{"formula": "Hf2N2ClBr", "sg": "R3m", "xc": "MACE-MPA-0+D3(BJ) (machine-learned potential)", "volume [Å³ per atom]": 17.5}
{"formula": "TiAlGa2O6", "sg": "R3", "xc": "PBEsol", "density [g/cm³]": 5.315, "mean distance to the nearest neighbour [Å]": 1.918, "lattice constant a [Å]": 4.992, "lattice constant c [Å]": 13.47, "mean distance from Al to its 6 nearest neighbours [Å]": 1.927, "mean distance from Ga to its 6 nearest neighbours [Å]": 2.026}
{"formula": "PaC2", "sg": "I4/mmm", "xc": "PBEsol", "density of states within about 0.2 eV of the Fermi level [states/eV per atom]": 0.795, "mean Fermi velocity [10⁵ m/s]": 3.808}
{"formula": "ThCr2Si2-type CeNi2As2 (100) surface", "case": "thickness t = 4.0 Å", "xc": "PBEsol", "remark": "doubtful", "density of states within about 0.2 eV of the Fermi level [states/eV per atom]": 1.967, "largest spin moment on one atom [μB]": 0.669}
{"formula": "chalcopyrite AgInSe2", "sg": "I-42d", "case": "(110) surface, 10.9 Å film", "xc": "HSEsol", "calculated smallest direct gap [eV]": 1.804, "experiment": "bulk AgInSe2 (chalcopyrite, I-42d): band gap 1.24 eV (direct)"}
{"formula": "Al2GaP2As (11-20) surface", "sg": "P3m1", "case": "thickness t = 3.9 Å", "xc": "MACE-MPA-0+D3(BJ) (machine-learned potential)", "surface energy [J/m²]": 0.92}
{"formula": "HfZrO4", "sg": "Cmmm", "case": "(010) surface, 10.4 Å film", "xc": "PBE", "ionization potential [eV]": 6.89}
{"formula": "Hf3CN2", "sg": "Immm", "xc": "SevenNet-l3i5 (machine-learned potential)", "volume [Å³ per atom]": 12.0}
{"formula": "YSc2AlN4", "sg": "Pmmm", "xc": "PBE", "volume [Å³ per atom]": 11.7}
{"formula": "VCoB2 (100) surface", "sg": "I-4m2", "case": "thickness t = 5.9 Å", "xc": "r2SCAN", "work function [eV]": 4.56}
{"formula": "MoAl5", "sg": "C2/c", "xc": "r2SCAN", "density of states within about 0.4 eV of the Fermi level [states/eV per atom]": 0.234}
{"formula": "Al2AsP", "sg": "P3m1", "xc": "PBEsol", "calculated band gap [eV]": 1.60}
{"formula": "HfGeZrTiO8", "sg": "Pm", "case": "N_{O} defect (next to 1 Hf and 2 Ti), 12.5% N doping", "xc": "BLYP", "net spin moment of the cell [μB]": 1, "largest spin moment on one atom [μB]": 0.523}
{"formula": "Hg2Zn3S2Se3", "sg": "Cm", "case": "neutral V_{Se} defect (next to 1 Hg and 3 Zn), 30-atom host supercell, chemical potentials taken from the elemental phases", "xc": "PBEsol", "formation energy [eV]": 2.27}
{"formula": "BNbO4", "sg": "I41/amd", "case": "(110) surface, 6.7 Å film", "xc": "HSE06@PBE", "electron affinity [eV]": 4.37}
{"formula": "W4Re", "sg": "R-3m", "xc": "PBEsol", "formation energy [eV per atom]": 0.04}
{"formula": "eta-MgZn2", "case": "Sc_{Mg} defect, 1 in every 12 substituted", "xc": "PBEsol", "lattice constant a [Å]": 5.137, "lattice constant c [Å]": 8.346, "mean distance from the doped site to its 16 nearest neighbours [Å]": 3.021, "change in volume per atom [%]": 0.104}
{"formula": "BiSbSeTe2", "sg": "R3m", "case": "sheet, 3 layers", "xc": "PBE+D3(BJ)", "cleavage energy [J/m²]": 0.51}
{"formula": "CrB-type NiB (001) surface", "case": "thickness t = 10.4 Å", "xc": "SevenNet-0 (machine-learned potential)", "surface energy [J/m²]": 1.89}
{"formula": "CdCl2", "sg": "R-3m", "xc": "PBE+D3(BJ)", "volume [Å³ per atom]": 25.2, "experiment": "volume 24.94 Å³/atom (diffraction)"}
{"formula": "YNbN2S", "sg": "P-6m2", "xc": "PET-OMat-S (machine-learned potential)", "volume [Å³ per atom]": 15.2}
{"formula": "L12 Fe3Pt", "xc": "PBE", "density of states within about 0.2 eV of the Fermi level [states/eV per atom]": 1.075, "mean Fermi velocity [10⁵ m/s]": 2.913, "spin polarisation near the Fermi level [%]": -65.02, "largest spin moment on one atom [μB]": 2.697, "experiment": "ordered moment 2.7 μB (Cu3Au type, for Fe, 4.2 K, atomically ordered)"}
{"formula": "MgZnSe2 (11-20) surface", "sg": "P3m1", "case": "thickness t = 6.2 Å", "xc": "r2SCAN", "mean distance to the nearest neighbour [Å]": 2.435, "distance between the film's outermost nuclei [Å]": 4.458, "shortest distance between two atoms [Å]": 2.366}
{"formula": "MgScSe2I", "sg": "I-4m2", "xc": "PBEsol", "formation energy [eV per atom]": -1.23}